First-principles data

| Crystal | Space group | Case | Method | Result | experiment |
|---|---|---|---|---|---|
| rock salt zinc oxide | - | -0.75% uniaxial strain along [001] | r²SCAN | atomic volume 9.7 Å^3/atom | unstrained ZnO (P63mc): volume = 11.90 Å³/atom (293 K, diffraction) |
| Sc3SnO2 | P6_3/mmc | +1.5% shear strain between [0001] and [1-100] | MACE-MPA-0 (machine-learned potential) | energy difference ΔE with respect to the unstrained lattice 0.639 meV atom⁻¹; shear component of the stress tensor 0.881 GPa | - |
| K2AuCuSe2 | C2/m | +0.75% biaxial strain in the (010) plane | HSE | atomic volume 32.8 Å^3/atom | - |
| Cu6Sn | R-3m | +2.25% biaxial strain in the (10-10) plane | r²SCAN | calculated Eg 0.00 eV | - |